Simulation summary

1. Mg5AgAuZn5 in Pm: DFT-PBEsol volume 17.6 Å³/atom
2. ordered Ni3Ge0.5Si0.5 in P4/mmm, +1% biaxial strain in the (001) plane: DFT-PBEsol volume 10.8 Å³/atom
3. Pd4Se in P-421c, +1% uniaxial strain along [001]: DFT-r2SCAN volume 15.9 Å³/atom
4. h-BN in P63/mmc: GFN1-xTB (tight binding) volume 9.2 Å³/atom; vs expt.: volume 9.04 Å³/atom (diffraction)
5. wurtzite GaSb, -1% biaxial strain in the (10-10) plane: DFT-r2SCAN volume 28.4 Å³/atom
6. WVO5 in I4mm: DFT-PBE volume 16.9 Å³/atom
7. AlBNAs in R3m: PET-OMat-S (machine-learned potential) volume 12.7 Å³/atom
8. Ga3In2AsN6 in P3m1: PET-OMAD-S (machine-learned potential) volume 13.2 Å³/atom
9. Nb2CN in C2/m: PET-OMAD-S (machine-learned potential) volume 10.8 Å³/atom
10. ordered Ta0.5Nb0.5 in P4/nmm, -2% biaxial strain in the (001) plane: PET-OMAD-S (machine-learned potential) volume 17.4 Å³/atom
11. Zr4CAs4 in I4/mmm, at 1 GPa: DFT-PBEsol volume 25.5 Å³/atom
12. Zn2PCl in P3m1, +3% biaxial strain in the (0001) plane: PBE+D3 volume 23.3 Å³/atom
13. HfSnO4 in P-3m1, -2% biaxial strain in the (0001) plane: PBE+D3(BJ) volume 13.4 Å³/atom
14. NiPdPtCo in Pm, -1% biaxial strain in the (001) plane: PET-OMat-S (machine-learned potential) volume 13.2 Å³/atom
15. CsCl-type CsI: DFT-PBE volume 50.9 Å³/atom; vs expt.: volume 47.62 Å³/atom (diffraction)
16. cubic perovskite CaCsBr3 in Pm-3m: DFT-PBE volume 38.4 Å³/atom
17. ordered Si0.5Ge2.5P4 in Pm: DFT-r2SCAN volume 22.7 Å³/atom
18. AgCs2SbBr6 in P4/mmm, P4/mmm order with 33% unlike pairs: PET-MAD-S 1.6 (machine-learned potential) volume 36.1 Å³/atom
19. InLuO3 in Pnma: SevenNet-0 (machine-learned potential) volume 13.0 Å³/atom
20. Na9Ga4 in Cmcm: PET-OMat-S (machine-learned potential) volume 26.9 Å³/atom
21. Li2CoSn in P-3m1: DFT-PBE volume 16.6 Å³/atom
22. AlGaO3 in Cm, +3% biaxial strain in the (100) plane: DFT-PBEsol volume 10.2 Å³/atom
23. Zn3Hg2CdS6 in Cm: PBE+D3 volume 22.4 Å³/atom
24. NiCo3Si8 in Cmmm, -3% biaxial strain in the (001) plane: GFN1-xTB (tight binding) volume 13.5 Å³/atom
25. AlRh in P63/mmc: DFT-PBE volume 14.4 Å³/atom
26. NbP2 in I4/mmm: vdW-DF volume 15.3 Å³/atom
27. Al2NiNb in I-4m2: DFT-PBEsol volume 14.5 Å³/atom
28. Cu5Mn in P2/m: DFT-PBE volume 12.3 Å³/atom
29. B1 RbCl: PET-MAD-S 1.6 (machine-learned potential) volume 36.2 Å³/atom; vs expt.: volume 35.63 Å³/atom (diffraction)
30. rock-salt PbSe in Fm-3m, +1% biaxial strain in the (111) plane: MACE-MPA-0 (machine-learned potential) volume 30.5 Å³/atom; vs expt.: unstrained PbSe (Fm-3m): volume 28.67 Å³/atom (298 K, diffraction)
31. GaIn6SbAs6 in R3m, at 1.5 GPa: WC volume 28.1 Å³/atom
32. K2TeO3 in P-3, -4.5% biaxial strain in the (0001) plane: PET-OMat-S+D3(BJ) (machine-learned potential) volume 18.9 Å³/atom; vs expt.: unstrained K2TeO3 (P-3): volume 20.11 Å³/atom (diffraction)